formula	space group	system	measured	method	remark	result
NiAg<sub>2</sub>Al<sub>3</sub>	P4/mmm	-1.5% (001) biaxial strain	-	RPBE	-	density of states within about 0.2 eV of the Fermi level 0.309 states/eV per atom
LiSbTe<sub>2</sub>	R-3m	-	-	PW91	-	mean electron effective mass 0.15 m_e
ordered SnS<sub>1.5</sub>Se<sub>0.5</sub>	Cm	-1.2% (100) biaxial strain	-	PBE+D3(BJ)	doubtful	mean electron effective mass 0.32 m_e
SnSi<sub>4</sub>C<sub>3</sub>Ge<sub>2</sub>	R3m	-	-	PBE	-	density of states within about 0.2 eV of the Fermi level 0.147 states/eV per atom
LiAgH<sub>2</sub>	I4<sub>1</sub>/amd	-	-	PET-MAD-S 1.6 (machine-learned potential)	doubtful: it relaxed to a cell whose proportions differ from the given one's by over 8%	elastic constant C44 21.70 GPa; Poisson's ratio (Hill average) 0.285; longitudinal speed of sound in a polycrystal 3.955 km/s; transverse speed of sound in a polycrystal 2.169 km/s; elastic Debye temperature 340.0 K
phenacite-type trigermanium tetranitride	-	uniaxial strain ∥ [0001]: +1.5%	-	PBEsol	-	mean electron effective mass 0.23 m_e
Ti<sub>7</sub>NiSi<sub>8</sub>	Pm	-0.75% (001) biaxial strain	-	PBEsol	-	calculated band gap 0.00 eV
beta-cristobalite silicon(IV) oxide	I-42d	+0.5% (001) biaxial strain	unstrained SiO2 (P3221): volume 12.56 Å³/atom (diffraction)	non-SCC DFTB (tight binding)	-	volume 14.2 Å³/atom
ordered Ge<sub>0.25</sub>Si<sub>0.75</sub>	Fmm2	-2% (100) biaxial strain	-	PET-MAD-S 1.6 (machine-learned potential)	-	volume 21.3 Å³/atom
GeSc<sub>2</sub>Se<sub>2</sub>Te<sub>2</sub>	I-4m2	-1.6% (001) biaxial strain	-	vdW-DF-cx	-	calculated band gap 0.00 eV
ordered GaTe<sub>0.25</sub>Se<sub>0.5</sub>S<sub>0.25</sub>	P3m1	P3m1-ordered, unlike-pair fraction 25%	-	PBE+D3(BJ)	-	density 4.940 g/cm³; mean distance to the nearest neighbour 2.473 Å; lattice constant a 3.819 Å; lattice constant c 31.76 Å
B2 RhAl	Pm-3m	-	-	r²SCAN	-	density of states within about 0.2 eV of the Fermi level 0.236 states/eV per atom; mean Fermi velocity 5.618 10⁵ m/s; shear modulus (Hill average) 106.6 GPa; Young's modulus (Hill average) 274.7 GPa; elastic constant C11 332.0 GPa; elastic constant C12 159.0 GPa
bromine(III) fluoride	Cmc2<sub>1</sub>	uniaxial strain ∥ [001]: +2%	-	LDA	-	calculated band gap 2.08 eV
TaNb<sub>2</sub>C<sub>3</sub>	P2/m	-	-	r²SCAN	-	density 9.949 g/cm³; mean distance to the nearest neighbour 2.230 Å; lattice constant a 5.487 Å; lattice constant b 3.162 Å; lattice constant c 7.749 Å; β of the conventional cell 90.00 °
PbSbAsO<sub>6</sub>	P-31c	+1.2% (0001) biaxial strain	-	PBEsol	-	hole mass (harmonic mean over directions) 0.671 m_e; energy relative to the unstrained cell 3.385 meV/atom; mean in-plane stress, positive in tension 3.470 GPa
SnGe<sub>2</sub>N<sub>4</sub>	Imma	+2% (001) biaxial strain	-	PBEsol	-	mean electron effective mass 0.14 m_e
HfTi2VO8	Imm2	-	-	HSE06	-	net magnetic moment 0.08 μB/atom
GeBi4Te7	P-3m1	-2.25% uniaxial strain along [1-100]	unstrained GeBi4Te7 (P-3m1): band gap 0.22 eV (0 K)	PBEsol	-	calculated smallest direct gap 0.381 eV
Ba2ZrSnO6	Fm-3m	-	-	r²SCAN	-	lattice constant a 8.337 Å; density 6.655 g/cm³; mean distance to the nearest neighbour 2.251 Å
ordered Sn<sub>0.25</sub>Ge<sub>0.75</sub>O<sub>2</sub>	Immm	uniaxial strain ∥ [010]: -1.2%	-	PBEsol	-	calculated band gap 1.26 eV
cubic caesium germanium iodide	-	-	CsGeI3 (R3m): volume 42.79 Å³/atom (293 K, diffraction)	PBEsol	-	volume 39.7 Å³/atom
wurtzite BP	P63mc	+3% uniaxial strain along [11-20]	-	PBE	-	energy relative to the unstrained cell 12.12 meV/atom; uniaxial stress, positive in tension 10.88 GPa
ZrNbCN	P4/mmm	-	-	PBEsol	-	lattice constant a 3.176 Å; lattice constant c 4.533 Å; density 7.633 g/cm³; mean distance to the nearest neighbour 2.246 Å; shortest distance from N to its first shell of neighbours 2.246 Å; longest distance from N to its first shell of neighbours 2.267 Å
MgCdHF3	Cmcm	+1.5% biaxial strain in the (001) plane	-	GLLB-SC	-	calculated smallest direct gap 7.326 eV
CuAu-I-type GaAs<sub>0.5</sub>Sb<sub>0.5</sub>	-	uniaxial strain ∥ [001]: +0.5%	-	PBE	-	volume 26.9 Å³/atom
GeSi<sub>2</sub>N<sub>4</sub>	Pm	ε<sub>biax</sub> = +3% in the (001) plane, all other strains zero	-	HSE06@PBE	-	calculated smallest direct gap 4.764 eV
Fe2AsI	-	sheet	-	PBEsol	-	net magnetic moment 1.21 μB/atom
Hf2CoPt3Si4	C222	-	-	r²SCAN+rVV10	-	calculated band gap 0.00 eV
TiSnO<sub>4</sub>	Pnc2	-2.4% [010] uniaxial strain, lateral dimensions fixed	-	GLLB-SC	doubtful	hole mass (harmonic mean over directions) 1.837 m_e
Na<sub>5</sub>Pb<sub>2</sub>O<sub>6</sub>	P-31m	-	-	PBE	-	volume 16.4 Å³/atom
ordered Ga<sub>0.5</sub>Al<sub>0.5</sub>BN<sub>2</sub>	P3m1	-3% (0001) biaxial strain	-	PBEsol	-	calculated smallest direct gap 2.007 eV
TiNbO4	Cmmm	-	-	PBE	-	density of states within about 0.2 eV of the Fermi level 0.596 states/eV per atom; energy relative to the P-421m structure -2.31 meV/atom